Calculated properties

## SrLi2SiSSe3 in Cm
GW (G0W0@r²SCAN) results
computed VBM–CBM gap: 3.74 eV

## orthorhombic ordered PbSe0.25S0.5Te0.25 in #65
PBEsol results
computed VBM–CBM gap: 0.00 eV

## SnGe7 in Pmm2
HSE06 results
remark: doubtful
computed VBM–CBM gap: 0.22 eV
measured: SnGe7 (alloy, Fd-3m): band gap = 0.49 eV (film, 4 K, photoluminescence peak)

## chalcopyrite CdSnP2, +4.5% shear strain between [110] and [001]
r²SCAN+D3(BJ) results
computed VBM–CBM gap: 0.71 eV
measured: unstrained CdSnP2 (chalcopyrite, I-42d): band gap = 1.17 eV (direct, lowest interband transition A)

## β-V2O5 in #11
HSEsol results
computed VBM–CBM gap: 2.84 eV
measured: V2O5 (Pmmn): band gap = 2.24 eV (single crystal, semiconducting state)

## wurtzite-derived Mg2SbN3 in Cmc21
LDA results
computed VBM–CBM gap: 1.50 eV

## orthorhombic ordered Mg3Si0.5Sn0.5 in #38
HSE06 results
computed VBM–CBM gap: 0.00 eV

## cubic Cu3AsS4 in #215, +2% uniaxial strain along [110], other dimensions held
OFR2 results
computed VBM–CBM gap: 0.00 eV
measured: unstrained Cu3AsS4 (Pmn21): band gap = 1.24 eV

## monoclinic InAlTe3 in #11
PBEsol results
computed VBM–CBM gap: 0.44 eV

## tetragonal ordered In0.5Ga0.25Al0.25As in #115
HSE06 results
computed VBM–CBM gap: 1.12 eV

## LaRh2Zn3 in P6/mmm, +1% uniaxial strain along [1-100]
HISS results
computed VBM–CBM gap: 0.00 eV

## trigonal MgScTi in #156, on the lattice of MgScZr
PBEsol+SOC results
computed VBM–CBM gap: 0.00 eV

## SnBi2Te4 in R-3m
HSE06 results
computed VBM–CBM gap: 0.85 eV

## cubic TiAl3, -0.5% biaxial strain in the (001) plane
HSE06 results
computed VBM–CBM gap: 0.00 eV
measured: unstrained TiAl3 (phase not stated): band gap = 0 eV (metallic, no gap)

## Hf2Mo in Cmcm
PBEsol+DMFT results
computed VBM–CBM gap: 0.00 eV

## tetragonal ordered Sc0.5In0.5N in #115, -0.75% uniaxial strain along [001]
HSE06 results
computed VBM–CBM gap: 2.32 eV

## monoclinic ordered Ba0.25Sr0.5Ca0.25Te in #10, +1% biaxial strain in the (100) plane
HSE06 results
computed VBM–CBM gap: 2.36 eV

## LiRuSb2O6 in R3
PBEsol results
computed VBM–CBM gap: 0.00 eV

## monoclinic ordered SrZr0.5Ti0.5O3 in #12, +1.6% biaxial strain in the (001) plane
LDA+U results
computed VBM–CBM gap: 2.71 eV

## rhombohedral Ba2CuO2F in #166, +1% biaxial strain in the (0001) plane
PBEsol results
computed VBM–CBM gap: 2.18 eV

## monoclinic Y2H2SeS3 in #6, +0.75% uniaxial strain along [010]
DD-r²SCANH results
computed VBM–CBM gap: 3.64 eV

## tetragonal Ga7As5Sb2 in #119
CAM-B3LYP results
remark: doubtful: the k-mesh, or the interpolation on it, may be too coarse
computed VBM–CBM gap: 4.64 eV

## monoclinic Ba2Nb2O7 in #12, -1.5% uniaxial strain along [010]
evGW0@r²SCAN results
computed VBM–CBM gap: 5.95 eV

## hexagonal TiWInC in #187
HSE06 results
computed VBM–CBM gap: 0.00 eV